DFT results

| Compound | Space group | System | Functional | Cell volume per atom [Å³/atom] | lab value |
|---|---|---|---|---|---|
| Ruddlesden–Popper Sr3Co2O5Cl2 | - | - | rev-vdW-DF2 | 14.8 | volume 15.33 Å³/atom (diffraction) |
| SnPb7 | Pmm2 | - | MACE-MPA-0 (machine-learned potential) | 41.7 | - |
| sinoite (Si2N2O) | - | biaxially strained by +0.5% in the (001) plane | DFT-PBE | 12.3 | unstrained Si2N2O (Cmc21): volume 11.81 Å³/atom (diffraction) |
| TiCo | Pm-3m | biaxially strained by -0.75% in the (001) plane | DFT-PBEsol | 12.6 | - |
| NbV2MoS6 | R3 | +0.5% biaxial strain in the (0001) plane | MACE-MPA-0 (machine-learned potential) | 17.0 | - |
| WS3 | P4/nmm | - | DFT-PBE | 33.0 | - |
| ordered Si1.5Ge0.5C | Cm | under 9 GPa pressure | SevenNet-l3i5 (machine-learned potential) | 12.5 | - |
| ordered Si0.5Sn0.5 | Pmma | biaxially strained by -1.5% in the (001) plane | DFT-PBE | 27.2 | - |
| CoRuNiSi6 | P3m1 | - | DFT (r2SCAN) | 13.4 | - |
| LaAsP2 | C2/m | biaxially strained by -3% in the (010) plane | PET-OMat-S (machine-learned potential) | 20.9 | - |
| SrZrC2I2 | Cm | biaxially strained by +2.4% in the (001) plane | DFT (LDA) | 23.9 | - |
| Ga4TeSeS2 | P3m1 | -2% axial strain in the [1-100] direction | optB88-vdW | 25.1 | - |